At the GW (G0W0@PBE) level, MgSnN2 (R-3m) shows a calculated band gap of 2.86 eV. In the lab, MgSnN2 (alloy, Fm-3m) shows a band gap of 2.3 eV. According to r²SCAN, ordered Ga0.6Al0.4P (R3m) has a density of 3.414 g/cm³, a mean distance to the nearest neighbour of 2.362 Å, a lattice constant a of 3.860 Å, a lattice constant c of 47.26 Å and a mean distance from the P site to its 4 nearest neighbours of 2.364 Å. At the r²SCAN level, an ultrathin sheet of HfTaSSe3 (remark: doubtful) shows a work function of 5.03 eV. At the rev-vdW-DF2 level, ordered WS1.5Te0.5 (Imm2) (+1% strain along [100], no Poisson relaxation) shows an energy relative to the unstrained cell of 1.277 meV/atom and a uniaxial stress, positive in tension of 1.987 GPa. According to SevenNet-0 (machine-learned potential), Co4HfZrSi4 (Cmmm) has an energy of formation of -0.81 eV/atom. At the r²SCAN level, α-Sr2VO4 (-0.75% isotropic strain within the (110) plane) shows a volume of 13.0 Å³/atom. As measured, unstrained Sr2VO4 (I4/mmm) has a volume of 13.22 Å³/atom (diffraction). According to GGA-PBEsol, Na2NiAlF7 (Imma) has a bulk modulus of 69 GPa. At the LDA level, PdNiGe2 (P2_1/m) shows a density of states within about 0.2 eV of the Fermi level of 0.315 states/eV per atom. At the GGA-PBE level, LiAgP2S6 (C2) (remark: doubtful) shows a hole mass (harmonic mean over directions) of 1.026 m_e. At the AM05 level, epsilon-TaN (P-62m) (+3% isotropic strain within the (0001) plane) (remark: doubtful) shows a density of states within about 0.2 eV of the Fermi level of 0.104 states/eV per atom. At the GGA-PBE level, CuAlO2 (P63/mmc) (on the lattice of CuGaO2) shows a calculated band gap of 1.41 eV. According to GGA-PBEsol, GdAu2 (P6/mmm) (at 3 GPa) has a transverse speed of sound in a polycrystal of 1.319 km/s and an elastic Debye temperature of 162.3 K.